First-principles data

[MACE-MPA-0+D3(BJ) (machine-learned potential)] BiSb3Se6 (Cm): shear modulus (Hill average) = 16.29 GPa, Young's modulus (Hill average) = 42.49 GPa, Poisson's ratio (Hill average) = 0.304
[SevenNet-0 (machine-learned potential)] zinc blende germanium carbide: shear modulus (Hill average) = 96.25 GPa, Young's modulus (Hill average) = 242.1 GPa, energy of mixing from Ge and C in the Fd-3m structure = 402.7 meV/atom, Poisson's ratio (Hill average) = 0.257, longitudinal speed of sound in a polycrystal = 7.144 km/s, transverse speed of sound in a polycrystal = 4.084 km/s
[PET-MAD-S 1.6 (machine-learned potential)] Na5Li (P-3m1): shear modulus (Hill average) = 3.24 GPa, Young's modulus (Hill average) = 8.66 GPa, highest zone-centre vibration of the computed cell = 191.3 cm⁻¹, energy of mixing from Li and Na in the Im-3m structure = 20.26 meV/atom, Poisson's ratio (Hill average) = 0.336, longitudinal speed of sound in a polycrystal = 3.706 km/s
[DFT (PBEsol)] Pd₄Ni₂Ge₃ (Amm2): shear modulus (Hill average) = 49.75 GPa, Young's modulus (Hill average) = 137.0 GPa, Poisson's ratio (Hill average) = 0.377
[SevenNet-0 (machine-learned potential)] SnGeSi₄O₁₂ (C2): shear modulus (Hill average) = 29.22 GPa, Young's modulus (Hill average) = 66.66 GPa, highest zone-centre vibration of the computed cell = 1084 cm⁻¹, energy of mixing from GeSi2O6 and SnSi2O6 in the C2 structure = 4.042 meV/atom, Poisson's ratio (Hill average) = 0.141, longitudinal speed of sound in a polycrystal = 4.678 km/s
[DFT (PBE)] Ga₃PAsSb (Cm): shear modulus (Hill average) = 38.60 GPa, Young's modulus (Hill average) = 94.79 GPa, Poisson's ratio (Hill average) = 0.228, Vickers hardness (empirical estimate) = 5.829 GPa, longitudinal speed of sound in a polycrystal = 4.720 km/s, transverse speed of sound in a polycrystal = 2.803 km/s
[DFT (PBEsol)] cubic perovskite barium zirconium oxide: shear modulus (Hill average) = 98.53 GPa, Young's modulus (Hill average) = 246.0 GPa, elastic constant C11 = 322.5 GPa, elastic constant C12 = 83.08 GPa, elastic constant C44 = 86.48 GPa, Poisson's ratio (Hill average) = 0.248; vs lab value: shear modulus = 103 GPa (cubic perovskite), Young's modulus = 243 GPa, Poisson's ratio = 0.31
[DFT (PBE)] cubic CsHgCl3 (Pm-3m) (remark: doubtful): shear modulus (Hill average) = 9.63 GPa, Young's modulus (Hill average) = 25.93 GPa, elastic constant C11 = 41.68 GPa, elastic constant C12 = 21.12 GPa, elastic constant C44 = 9.23 GPa, Poisson's ratio (Hill average) = 0.345
[PET-MAD-S 1.6 (machine-learned potential)] InGaAlN₃ (Cm): shear modulus (Hill average) = 92.48 GPa, Young's modulus (Hill average) = 236.7 GPa
[MACE-MPA-0 (machine-learned potential)] Al₂InGa₃Sb₆ (P31m): shear modulus (Hill average) = 24.11 GPa, Young's modulus (Hill average) = 62.11 GPa, highest zone-centre vibration of the computed cell = 289.4 cm⁻¹, energy of mixing from InGaSb2 and AlGaSb2 in the P3m1 structure = -2.930 meV/atom, Poisson's ratio (Hill average) = 0.288, Vickers hardness (empirical estimate) = 3.640 GPa
[WC] In₆SbAs₂P₃ (P31m): shear modulus (Hill average) = 26.41 GPa, Young's modulus (Hill average) = 68.76 GPa, highest zone-centre vibration of the computed cell = 308.9 cm⁻¹, energy of mixing from In2AsP and In2SbP in the P3m1 structure = -0.839 meV/atom, Poisson's ratio (Hill average) = 0.302, Vickers hardness (empirical estimate) = 3.988 GPa
[PET-MAD-S 1.6 (machine-learned potential)] Sn3Si3Ge2 (Cm): shear modulus (Hill average) = 30.34 GPa, Young's modulus (Hill average) = 77.39 GPa, highest zone-centre vibration of the computed cell = 360.2 cm⁻¹, energy of mixing from Sn3Ge5 and Sn3Si5 in the Cm structure = 13.75 meV/atom, Poisson's ratio (Hill average) = 0.275, Vickers hardness (empirical estimate) = 4.582 GPa
[DFT (PBE)] α-aluminum(III) oxide (R-3c): shear modulus (Hill average) = 146.6 GPa, Young's modulus (Hill average) = 363.2 GPa, elastic constant C11 = 450.8 GPa, elastic constant C12 = 149.1 GPa, elastic constant C13 = 107.4 GPa, elastic constant C33 = 453.6 GPa; vs lab value: shear modulus = 162 GPa (corundum), Young's modulus = 390 GPa (99.5% Al2O3 ceramic), C11 = 496 GPa (α, single crystal), C12 = 163.97 GPa (trigonal, single crystal, 300 K), C13 = 115 GPa (sapphire, 293 K), C33 = 498 GPa (corundum, single crystal, 293 K, ultrasonic)
[PET-OMAD-S (machine-learned potential)] GaAl₂B₅N₈ (Pm): shear modulus (Hill average) = 171.9 GPa, Young's modulus (Hill average) = 426.1 GPa, Poisson's ratio (Hill average) = 0.239, Vickers hardness (empirical estimate) = 25.96 GPa, longitudinal speed of sound in a polycrystal = 11.32 km/s, transverse speed of sound in a polycrystal = 6.625 km/s
[DFT (PBEsol)] Ti₂N₂O (Cmc2₁): shear modulus (Hill average) = 28.05 GPa, Young's modulus (Hill average) = 77.09 GPa, Poisson's ratio (Hill average) = 0.374, longitudinal speed of sound in a polycrystal = 6.984 km/s, transverse speed of sound in a polycrystal = 3.133 km/s
[PET-OMAD-S+D3(BJ) (machine-learned potential)] Li₉PN₂ (R-3m): shear modulus (Hill average) = 25.19 GPa, Young's modulus (Hill average) = 63.99 GPa, highest zone-centre vibration of the computed cell = 764.2 cm⁻¹, Poisson's ratio (Hill average) = 0.270, longitudinal speed of sound in a polycrystal = 7.772 km/s, transverse speed of sound in a polycrystal = 4.363 km/s